| crystal | space group | theory | result | measured |
|---|---|---|---|---|
| Ca3Ga3Ru | C2/m, #12 | DFT (r2SCAN) | interband ε2 (0.5 eV) 57; interband ε2 (0.75 eV) 35; interband ε2 (1 eV) 25; interband ε2 (1.25 eV) 21; interband ε2 (1.5 eV) 18; interband ε2 (2 eV) 15 | - |
| CoFe4O8Zn | R3m, #160 | hybrid DFT (HSE06) | theoretical least direct gap 2.59 eV | - |
| Cr3Te8V | P-1, #2 | r2SCAN+rVV10 | electrons per atom (filled shells, Te 5p) 4.3; band centre from the Fermi level (filled shells, Te 5p) -2.55 eV | - |
| Au3Ba2Sn | Pmm2, #25 | DFT (r2SCAN) | formation energy -0.77 eV per atom | - |
| EuTiSbO6 | P312 | r2SCAN shifted to the HSE06 gap | onset of direct absorption at 1 per μm 3.21 eV; theoretical onset above band gap 0.03 eV; onset of direct absorption at 10 per μm 3.29 eV; direct absorption at 589 nm 0.00 per μm; efficiency of an ideal solar cell 0.5 μm thick by direct absorption 2.7 % | - |
| AgInMgRh | F-43m, #216 | DFT (r2SCAN) | states at the Fermi level per eV per atom of its element (Rh 4d) 0.73; states at the Fermi level per eV per atom of its element (Ag 4d) 0.061; states at the Fermi level per eV per atom of its element (In 5s) 0.071; states at the Fermi level per eV per atom of its element (In 5p) 0.52 | - |
| B4RhY | Pbam, #55 | DFT (r2SCAN) | elastic constant (C11) 480 GPa; elastic constant (C12) 106 GPa; elastic constant (C13) 104 GPa; elastic constant (C22) 476 GPa; elastic constant (C23) 108 GPa; elastic constant (C33) 399 GPa | - |
| As2CaIr2 | P4/nmm, #129 | DFT (r2SCAN) | colour CIELAB (L*) 76; colour CIELAB (a*) 1; colour CIELAB (b*) 11; colour CIELAB (C*) 11 | - |
| CaGe2Pd2 | I4/mmm, #139 | DFT (r2SCAN) | resistivity times mean free path along worst axis 11.5 ×10⁻¹⁶ Ω m² | - |
| Al4Ca2GaPd3 | P-4m2, #115 | DFT (r2SCAN) | bulk modulus 87 GPa | - |
| CaLa2NSi | P4/mmm, #123 | DFT (r2SCAN) | theoretical band gap 0.00 eV | - |
| Fr2Po4RbTa | I-42m, #121 | r2SCAN shifted to the HSE06 gap + SOC | refractive index at long wavelengths 2.44; electronic permittivity 5.96; refractive index at 589 nm 2.86; birefringence at long wavelengths 0.029; birefringence at 589 nm 0.032; onset of direct absorption at 1 per μm 1.41 eV | - |
| BaCa2Sb2 | P-3m1 | r2SCAN+rVV10 | theoretical least direct gap 1.79 eV; theoretical band gap with spin-orbit coupling 1.38 eV | - |
| HfNi2Sn2 | P4/nmm, #129 | DFT (r2SCAN) | permittivity at 633 nm (ε1) 2.2; permittivity at 633 nm (ε2) 23 | - |
| CuScSrTe3 | P21/m, #11 | r2SCAN+rVV10 | mean electron effective mass 0.54 electron masses | - |
| AgCd3F20Hf3 | P63/m, #176 | DFT (r2SCAN) | volume 14.9 Å³ per atom | volume 14.67 Å³/atom (diffraction) |
| Al2TiCl8 | P21/c | r2SCAN+U+rVV10 | nearest neighbours (Al–Cl) 2.10 Å; nearest neighbours (Ti–Cl) 2.55 Å | - |
| Bi2La4SnTe | I-4m2, #119 | r2SCAN+rVV10 | colour CIELAB (L*) 67; colour CIELAB (a*) 1; colour CIELAB (b*) -1; colour CIELAB (C*) 2 | - |
| I2O8RbV | P-1, #2 | r2SCAN + SOC | valence spin splitting 0.00 meV; valence spin splitting coefficient α 0.00 eV Å; conduction spin splitting 0.00 meV; conduction spin splitting coefficient α 0.00 eV Å | - |
| B2NiTi2 | Cmmm, #65 | DFT (r2SCAN) | nearest neighbours (B–B) 1.77 Å; nearest neighbours (Ni–B) 2.20 Å; nearest neighbours (Ti–B) 2.33 Å | - |
| GeHgSb2 | I-42d, #122 | r2SCAN+rVV10 | wavelength (dip in reflectance) 660 nm; reflectance (dip in reflectance) 39 % | - |
| IrLa2Sn2 | C2/m, #12 | DFT (r2SCAN) | volume 28.4 Å³ per atom | - |
| HfNa2O7Si2 | P-1, #2 | DFT (r2SCAN) | energy above hull 0.0 meV/atom; cohesive energy 6.17 eV/atom; density 4.39 g/cm³; formation energy with spin-orbit coupling -3.028 eV/atom | - |
| BiMg2Pd4Sn | R-3m, #166 | DFT (r2SCAN) | states at the Fermi level 0.33 per eV per atom | - |
| Ir2Pt | I4/mmm, #139 | DFT (r2SCAN) | resistivity times mean free path along worst axis 5.44 ×10⁻¹⁶ Ω m² | - |
| K2NpO6Sr2 | C2/m, #12 | DFT (r2SCAN) | energy above hull 25 meV/atom; cohesive energy 5.23 eV/atom; density 4.66 g/cm³; formation energy with spin-orbit coupling -2.832 eV/atom | - |
| C9H12N2O2S | P21, #4 | r2SCAN+rVV10 | elastic constant (C11) 23.0 GPa; elastic constant (C12) 7.5 GPa; elastic constant (C13) 7.4 GPa; elastic constant (C22) 17.3 GPa; elastic constant (C23) 9.5 GPa; elastic constant (C33) 30.2 GPa | - |
| BiSn | P4/nmm, #129 | r2SCAN+rVV10 | width of hyperbolic range 0.00 eV; mean interband ε2 from 800 to 2500 nm 29 | - |
| BrGeTe | C2/m, #12 | r2SCAN+rVV10 shifted to the HSE06 gap | refractive index at long wavelengths 3.19; electronic permittivity 10.2; refractive index at 589 nm 4.20; birefringence at long wavelengths 0.990; birefringence at 589 nm 2.822; onset of direct absorption at 1 per μm 1.70 eV | - |
| AgInUTe3 | Cmcm | r2SCAN+rVV10 | volume 30.9 Å³ per atom | - |
| Sc3GaS6 | Cmc21 | DFT (r2SCAN) | mean Bader basin volume (Sc) 10.5 Å³; mean Bader basin volume (Ga) 12.4 Å³; mean Bader basin volume (S) 25.9 Å³ | - |
| In2Pd5Y | I4/mmm, #139 | DFT (r2SCAN) | mean interband ε2 from 800 to 2500 nm 32 | - |